First-principles data

When LiB (P63/mmc) is measured, the bulk modulus is 48 GPa. At the PBE level, LiB [P63/mmc] shows a bulk modulus B0 of 71 GPa.

According to r2SCAN, KBa₂Cd₃Pb₃ [P6₃/mcm] has a magnetic moment of 0.00 μ_B/atom.

Experimentally, La2Se3 (I-43d) has a formation enthalpy of -223 kcal/mol (298 K). According to HSE06, La2Se3 [Pnma] has a ΔHf of -2.29 eV/atom.

As measured, PbSbO2Cl (Cmcm) has a volume of 18.69 Å³/atom (diffraction). At the HSE06+D3 level, PbSbO₂Cl [Cmcm] shows a volume per atom of 18.1 A^3/atom.

At the PBE0 level, NaPF6 [Fm-3m] shows a calculated band-gap energy of 10.50 eV.

At the r²SCAN+rVV10 level, MnAsTe3 [R-3] shows a density of 5.71 g/cm^3 and a cohesive energy Ec of 2.96 eV/atom.

At the r2SCAN level, Sc₃Os₃Cu₂Be [Imm2] shows a volume per atom of 15.3 A^3/atom.

At the r²SCAN+rVV10 level, PbB₂O₃F₂ [P3̄] shows a modulus of rigidity (G) of 38 GPa and a Young's modulus of elasticity of 96 GPa.